Fe2Ti (space group I4/mmm, tetragonal) by r²SCAN => largest atom-resolved magnetic moment 2.56 Bohr magnetons, magnetization 1.05 T, absolute spin polarisation at the Fermi level 36 % [lab value: Fe2Ti (P63/mmc): ordered moment = 1.4 μB (for Fe, the largest, on the 6h site, at 4 K)]
Co2La2S5 (space group Pbam, orthorhombic) by r2SCAN+rVV10 => largest atom-resolved magnetic moment 2.18 Bohr magnetons, magnetization 0.00 T, lowest energy among non-FM spin configurations, referenced to FM -183 meV per magnetic atom